DFT results

When SrO (Fm-3m) is measured, the volume is 17.19 Å³/atom (298 K, diffraction). DFT-r2SCAN predicts that CsCl-type strontium oxide has a volume of 15 Å³/atom.

derived from HSE06, and from the study of doping limits (r²SCAN+rVV10, against HSE06's band edges) gives triclinic CuP15 (P-1) a span between the two doping limits of 0.92 eV.

r²SCAN+U+rVV10 predicts that the (010) facet of orthorhombic copper(II) chromate (Cmcm) has an ionization potential of 8.5 eV.

DFT-r2SCAN predicts that trigonal SnPbV2Ti7C8 (P3m1) has a formation energy of -0.8 eV/atom.

HSE06+D3 gives MgCd2ZnGe4N8 (P1) a volume of 12 Å³/atom.

DFT-r2SCAN predicts that MgGa2GeP4 (Pmn21) has a magnetic moment of 0.0 μB/atom.

r²SCAN+rVV10 predicts that the (0001) facet of rhombohedral Ga8Te3S5 (R3m) has a surface energy of 0.1 J/m2.

DFT-r2SCAN predicts that the H_i defect in monoclinic W35C37 (Cm) has a binding energy of one added H atom of 1.11 eV, a volume that one added H atom takes up of 0.3 Å³ and a change of the cell's net moment with one H atom added of 0.00 μB.

DFT-r2SCAN gives trigonal La4NaKGe2Te3 (P3m1) a density of 5.05 g/cm³ and a cohesive energy of 4.26 eV/atom.

DFT-r2SCAN predicts that trigonal V2SnO6 (P-31m) has a magnetic moment of 0.2 μB/atom.

HSEsol gives KCd26Se26I (F-43m) a volume of 29 Å³/atom.

r²SCAN+rVV10 gives orthorhombic TlLiNa2P2O7 (C2221) a calculated band gap of 4.5 eV.

DFT-r2SCAN gives CsNdIr4Si4 (P4/nmm) a density of 9.28 g/cm³, an energy above competing phases of 41 meV/atom and a states at Fermi level of 0.33 per eV per atom.

DFT-r2SCAN gives tetragonal In2CuPt2Zr3Sb (I-4m2) a magnetic moment of 0.0 μB/atom.

DFT-HSE06 gives cubic PbZrO3 (Pm-3m) a calculated band gap of 3.5 eV.

DFT-r2SCAN predicts that the (001) surface of Ti8GeSi7 (P-1) has a work function of 4.0 eV.

r²SCAN+rVV10 gives rhombohedral AuCs2H2 (R-3m) a barrier to sliding of 0.22 meV/Å² and a barrier to sliding, at the harder gap if there are two of 0.22 meV/Å².

DFT-r2SCAN gives orthorhombic MgK2SiO4 (Pca21) a shear modulus of 33 GPa and a Young's modulus of 85 GPa.

DFT-r2SCAN predicts that tetragonal Ti10ON10 (P4/mmm) has a volume of 11 Å³/atom.

DFT-r2SCAN predicts that the V_O^{×} defect in monoclinic PaCuSr2O6 (P21/c) has a change of the net moment by a vacancy of 1.99 μB.

DFT-r2SCAN predicts that monoclinic IrNi40Te32 (Pm) (remark: the magnetic order is undecided) has a largest atomic moment of 0.55 μB, a magnetisation of 0.00 T, a size of the spin polarisation at Fermi level of 6 % and a lead of parallel spins over the best other order of -4 meV per magnetic atom.

r²SCAN+rVV10 predicts that monoclinic Cu17S8 (P2) has a magnetic moment of 0.0 μB/atom.

DFT-r2SCAN predicts that a neutral Se vacancy in LiSr3AlAs2Se2 (P2/m) (Se-rich) has a formation energy of 5.1 eV.

DFT-r2SCAN predicts that tetragonal copper iron sulfide (I-42d) has a magnetic moment of 0.0 μB/atom.